First-principles data

wurtzite GeC in P63mc, (10-10) surface, 8.4 Å film, hydrogen-capped | DFT (LDA) | CBM depth below vacuum: 1.79 eV
CaCdF4(100) in No. 12, t_film = 6.2 Å | HSE06@PBE | CBM depth below vacuum: 3.17 eV
Ta2O5(010) in No. 65, t_film = 6.6 Å | DFT-PBE | CBM depth below vacuum: 3.70 eV [expt.: Ta2O5 (phase not stated): electron affinity = 3.3 eV]
orthorhombic GeS, two-dimensional crystal, 1-layer | r2SCAN+rVV10 | CBM depth below vacuum: 3.28 eV [expt.: GeS (Pnma): electron affinity = 4.11 eV (photoemission ionisation energy minus band gap)]
1T-SnSe2, two-dimensional crystal, 4 ML | PBE+D3(BJ) | CBM depth below vacuum: 5.26 eV [expt.: SnSe2 (P-3m1): electron affinity = 5.18 eV (n-type)]
ordered Hf0.5Zr0.5O2(010) in No. 7, t_film = 10.0 Å | DFT (LDA) | CBM depth below vacuum: 3.91 eV
zinc-blende GaN in F-43m, (110) surface, 9.5 Å film | DFT-PBE | CBM depth below vacuum: 4.07 eV [expt.: GaN (P63mc): electron affinity = 4.1 eV]
ordered Ga0.4Al0.6As0.2Sb0.8(100) in No. 44, t_film = 6.5 Å | DFT (LDA) | CBM depth below vacuum: 4.83 eV
ferroelectric orthorhombic HfO2(100), t_film = 10.4 Å | SCAN | CBM depth below vacuum: 2.86 eV [expt.: HfO2 (phase not stated): electron affinity = 2.5 eV]
2H-CdI2, two-dimensional crystal, 1-layer | LAK | CBM depth below vacuum: 3.56 eV
GeSiN2O(010) in No. 9, t_film = 11.4 Å | HSE06@PBE | CBM depth below vacuum: 3.80 eV
Mg2STe in P3m1, (11-20) surface, 10.7 Å film | DFT-HSE06 | CBM depth below vacuum: 2.93 eV